Compound & Symmetry & System & Functional & Remark & Result & experiment \\
\hline
monoclinic magnesium tin zinc oxide (MgSnZn₂O₄) & Cm & - & HSE12 & - & calculated Eg (direct) 2.917 eV & - \\
wurtzite-stannite Li₂CdGeS₄ & - & - & DFT-LDA & - & calculated Eg (direct) 2.159 eV & optical gap = 3.1 eV (at an unstated temperature, by diffuse reflectance) \\
orthorhombic BaCaZnBi₂ intermetallic & Cmc2₁ & - & hybrid DFT (HSE06) & - & calculated Eg (direct) 0.467 eV & - \\
orthorhombic cesium beryllium fluoride (CsBeF₃) & P2₁2₁2₁ & - & sX-LDA & - & calculated Eg (direct) 9.020 eV & - \\
rhombohedral SrCa₈Bi₆ intermetallic & R-3 & (10-11) surface, 14.8 Å film & hybrid DFT (HSE06) & - & calculated Eg (direct) 0.856 eV & - \\
imiterite (Ag₂HgS₂) & P2₁/c & - & mTASK & - & calculated Eg (direct) 1.480 eV & - \\
anti-Ruddlesden-Popper Na₄OI₂ & - & - & r2SCAN+D4 & - & calculated Eg (direct) 3.053 eV & - \\
3R-WS₂ & R3m & 2D slab, 1 layer & evGW0@r2SCAN & - & calculated Eg (direct) 3.034 eV & bulk WS2 (3R, R3m): smallest direct gap = 2.06 eV (77 K, A exciton transition energy, exciton binding not added) \\
rhombohedral cesium bromide (CsBr₃) & R-3m & (11-20) surface, 16.0 Å film & HISS+SOC & - & calculated Eg (direct) 3.559 eV & - \\
monoclinic potassium zirconium fluoride (K₂ZrF₆) & C2/c & - & HISS & - & calculated Eg (direct) 9.250 eV & - \\
SrYAgSTe2 & Cmcm & (010) surface, 21.4 Å film & r2SCAN+D3(BJ) & - & calculated Eg (direct) 1.387 eV & - \\
tetragonal RbSrCl₂Br (100) & P4/mbm & 3.8 Å film & sX-LDA & - & calculated Eg (direct) 4.764 eV & - \\
orthorhombic zinc tantalum nitride (Zn₂TaN₃) & Cmc2₁ & - & vdW-DF-cx & - & calculated Eg (direct) 2.465 eV & - \\
cubic RhAsS (110) & P2₁3 & 8.1 Å film & r2SCAN+D3(BJ)-ATM & doubtful: the gap is so narrow that the bands may be crossed or inverted & calculated Eg (direct) 0.216 eV & - \\
In2GaAs3 & C2221 & (110) surface, 11.3 Å film & hybrid DFT (HSE06) & - & calculated Eg (direct) 1.504 eV & - \\
rhombohedral HgSbAs (11-20) & R3m & 7.8 Å film & TM & - & calculated Eg (direct) 0.877 eV & - \\
rhombohedral In₄AlN₂As₃ (11-20) & R3m & 3.9 Å film & BLYP & - & calculated Eg (direct) 1.653 eV & - \\
trigonal potassium calcium bismuth iodide (KCaBiI₆) & P312 & - & DFT (r2SCAN) & - & calculated Eg (direct) 3.239 eV & - \\
monoclinic VOF₃ & P2₁/c & 2D slab, 2 layers & HSE06+D3(BJ) & - & calculated Eg (direct) 5.473 eV & - \\
monoclinic cesium rubidium fluoride (CsRb₄F₅) & C2/m & (100) surface, 5.8 Å film & hybrid DFT (HSE06) & - & calculated Eg (direct) 5.003 eV & - \\
YAgSe2 & P-3m1 & - & hybrid DFT (HSE06) & - & calculated Eg (direct) 2.445 eV & - \\
monoclinic tin selenide (SnSe₅) & C2/m & 2D slab, 2 layers & HSE12s & - & calculated Eg (direct) 1.502 eV & - \\
WMo4S10 & Cm & sheet, 2 layers & BEEF-vdW & - & calculated Eg (direct) 1.615 eV & Mo0.8W0.2S2 (alloy, P63/mmc): optical gap = 1.82 eV (monolayer, PL emission energy, photoluminescence) \\
triclinic CsTiSeS₂ (110) & P-1 & 10.3 Å film & DFT (PBEsol) & - & calculated Eg (direct) 0.356 eV & - \\
monoclinic silver arsenide (AgAs₂) & P2₁/c & (001) surface, 11.6 Å film & hybrid DFT (HSE06) & - & calculated Eg (direct) 0.732 eV & - \\
tetragonal lithium tin fluoride (Li₂SnF₆) & P4₂/mnm & (001) surface, 4.6 Å film & MS-PBEl & - & calculated Eg (direct) 6.352 eV & - \\
Pb2HgO2Cl2 & C2/m & (110) surface, 7.3 Å film & DFT (r2SCAN) & - & calculated Eg (direct) 3.393 eV & - \\
monoclinic rubidium copper oxide (RbCuO₂) & C2/c & (100) surface, 6.4 Å film & hybrid DFT (HSE06) & - & calculated Eg (direct) 3.384 eV & - \\
InGeBr3 & R-3 & - & hybrid DFT (HSE06) & - & calculated Eg (direct) 2.200 eV; direction-averaged hole mass mh (harmonic mean) 0.423 m_0 & - \\
Hf2SnSSe5 & Cm & - & HSE06+D3 & - & calculated Eg (direct) 1.321 eV & - \\
tetragonal magnesium copper indium sulfide (Mg₂CuInS₄) & I-42m & (100) surface, 5.6 Å film & hybrid DFT (HSE06) & - & calculated Eg (direct) 2.418 eV & - \\
monoclinic potassium lithium magnesium oxide (KLiMgO₂) & C2/m & - & hybrid DFT (HSE06) & - & calculated Eg (direct) 5.168 eV & - \\